First-principles data

Task: estimate the DSH result for CsRbLi2I4 in Imm2 (+2% biaxial strain in the (100) plane, other dimensions held).
Answer: computed lowest direct band-gap energy E_dir 6.357 eV

Task: estimate the hybrid DFT (HSE06) result for Ba2Sr2AsSbI2 in P2/m, monoclinic.
Answer: computed lowest direct band-gap energy E_dir 1.599 eV

Q: What does PBEsol0+SOC give for BaCdO2 in P3121?
A: The computed lowest direct band-gap energy E_dir is 3.727 eV, the shear modulus (VRH average) is 20.10 GPa, the Young's modulus E in the Hill approximation is 55.77 GPa, the elastic stiffness coefficient c11 is 117.1 GPa, the elastic stiffness coefficient c12 is 81.57 GPa and the elastic stiffness coefficient c13 is 61.61 GPa.

Q: What does rev-vdW-DF2 give for BaSeS in Cmcm, orthorhombic?
A: The computed lowest direct band-gap energy E_dir is 0.975 eV.

Task: estimate the hybrid DFT (HSE06) result for NiAs-type MgSe (+2% biaxial strain parallel to (0001)).
Answer: computed lowest direct band-gap energy E_dir 3.069 eV
Measurements on unstrained MgSe (zincblende, F-43m) find a band gap of 4.0 eV.

Task: estimate the evGW0@PBEsol result for SbInF6 in R-3, rhombohedral.
Answer: computed lowest direct band-gap energy E_dir 6.075 eV

Q: What does DFT (PBEsol) give for Cu4SnSiS6 in Cm, monoclinic (-1.2% biaxial strain parallel to (001))?
A: The computed lowest direct band-gap energy E_dir is 0.321 eV.
In the lab, unstrained Cu2Sn0.5Si0.5S3 (alloy, Cc) shows a band gap of 1.4 eV.

Task: estimate the hybrid DFT (HSE06) result for YPb2BiO6 in C2/m (on the lattice of YPb2SbO6).
Answer: computed lowest direct band-gap energy E_dir 2.979 eV

Task: estimate the hybrid DFT (HSE06) result for Sc2S2Te in Immm, orthorhombic.
Answer: computed lowest direct band-gap energy E_dir 2.188 eV

Q: What does HISS give for CdCN2 in R-3m, rhombohedral (-0.75% uniaxial strain parallel to [11-20])?
A: The computed lowest direct band-gap energy E_dir is 4.340 eV.

Q: What does B3PW91 give for ordered In0.5Al0.5Sb in R3m, rhombohedral (+0.75% biaxial strain parallel to (0001))?
A: The computed lowest direct band-gap energy E_dir is 1.306 eV.

Q: What does hybrid DFT (HSE06) give for ordered Sc0.5In0.5N in I41/amd, tetragonal?
A: The computed lowest direct band-gap energy E_dir is 2.790 eV.

Task: estimate the HSE06+D3(BJ) result for Ga2IBr in C2/m.
Answer: computed lowest direct band-gap energy E_dir 1.273 eV and direction-averaged hole mass mh (harmonic mean) 0.242 m₀

Q: What does LDA (VWN) give for hexagonal La2O3 in P-3m1 (+2% uniaxial strain along [1-100])?
A: The computed lowest direct band-gap energy E_dir is 3.829 eV.
Experimentally, La2O3 (C-form, Ia-3) has an optical gap of 5.6 eV (film, onset of strong absorption, UV absorption edge).

Q: What does DD-r²SCANH give for IrBiS in Pca21, orthorhombic?
A: The computed lowest direct band-gap energy E_dir is 1.466 eV.

Q: What does hybrid DFT (HSE06) give for MgCd3Zn2Se6 in P3m1 (+1.6% biaxial strain in the (11-20) plane)?
A: The computed lowest direct band-gap energy E_dir is 1.656 eV, the elastic strain energy is 3.606 meV per atom and the avg. in-plane stress (+ = tension) is 1.363 GPa.

Q: What does LDA+SOC give for GaAl2N3 in I4/mmm, tetragonal?
A: The computed lowest direct band-gap energy E_dir is 3.350 eV.
In the lab, GaAl2N3 (alloy, P63mc) shows a band gap of 4.87 eV (film, optical transmittance and reflectance).

Q: What does r²SCAN0 give for Mg2Si in Fm-3m (-1% biaxial strain in the (111) plane)?
A: The computed lowest direct band-gap energy E_dir is 3.603 eV, the elastic strain energy is 2.122 meV per atom and the avg. in-plane stress (+ = tension) is -1.544 GPa.
As measured, unstrained Mg2Si (Fm-3m) has a smallest direct gap of 2.17 eV (roughly, at 77 K, by reflectivity).

Task: estimate the WC result for BaTiAs2O8 in P-3, trigonal.
Answer: computed lowest direct band-gap energy E_dir 3.056 eV

Task: estimate the DFT (PBEsol) result for Pb4HgSTe4 in R-3m (remark: doubtful: the gap is so narrow that the bands may be crossed or inverted).
Answer: computed lowest direct band-gap energy E_dir 0.539 eV

Q: What does r²SCAN+D4 give for tetradymite Te2Bi2S?
A: The computed lowest direct band-gap energy E_dir is 0.633 eV.
Experimentally, it has a band gap of 0.22 eV (polycrystal, from the Seebeck coefficient against temperature).

Task: estimate the mBJ result for monoclinic BaCO3 in P21/m, monoclinic (under 8 GPa pressure).
Answer: computed lowest direct band-gap energy E_dir 6.553 eV

Task: estimate the rSCAN result for Cs3Br2I in P-3m1, trigonal (using the Cs3Cl2I cell parameters).
Answer: computed lowest direct band-gap energy E_dir 4.521 eV

Q: What does hybrid DFT (HSE06) give for ScGaAl2N4 in Cmmm, orthorhombic (+2.4% uniaxial strain parallel to [100])?
A: The computed lowest direct band-gap energy E_dir is 3.420 eV.